DFT results

We ran r2SCAN meta-GGA on As2 B5 N2 P1 (space group R3m) and found that its formation energy is -0.08 eV/atom.
We ran DFT-LDA on AgCu2Sn4 (space group C2/m) (remark: doubtful: it includes the strain energy of another functional's geometry) and found that its formation energy is 0.01 eV/atom.
We ran r2SCAN meta-GGA on IrGe (space group P213) and found that its formation energy is -0.15 eV/atom. In experiments on IrGe (Pnma), the formation enthalpy is -66.21 kJ/mol (direct synthesis calorimetry).
When Ni1 Pt2 (space group Cmcm) is calculated with r2SCAN meta-GGA, the formation energy is -0.10 eV/atom.
When Ba2 Cu1 Pt1 Zn6 (space group Fm3̄m) is calculated with GGA-PBEsol, the formation energy is -0.21 eV/atom.
We ran HSE06 hybrid DFT on Pd2 Sb1 Sc1 (space group Immm) and found that its formation energy is -1.07 eV/atom.
When Ge2 Hf1 O8 Zr1 (space group Pm) is calculated with r2SCAN meta-GGA, the formation energy is -2.74 eV/atom.
When C1 N2 Ti9 Zn3 (space group P3̄m1) is calculated with GGA-PBEsol, the formation energy is -0.84 eV/atom.